Task: estimate the PET-OMat-S (machine-learned potential) result for SnSi2 (P3m1).
Answer: formation enthalpy 0.16 eV/atom

Q: What does PBE give for Sn2Pb5Si (Pm)?
A: The formation enthalpy is 0.28 eV/atom.

Q: What does SevenNet-l3i5 (machine-learned potential) give for InSb?
A: The V/N is 36.7 Å³ per atom.
Experiment gives it a volume of 33.85 Å³/atom (diffraction).

Q: What does PBEsol give for RuNiGe2 (P2_1/m)?
A: The unit cell dimension a is 5.667 Å, the cell parameter along the b axis is 3.105 Å, the c-axis lattice parameter is 6.319 Å, the ρ is 9.113 g/cc, the nearest-neighbor distance averaged over all atoms is 2.395 Å and the angle β between the conventional lattice vectors a and c is 90.40 °.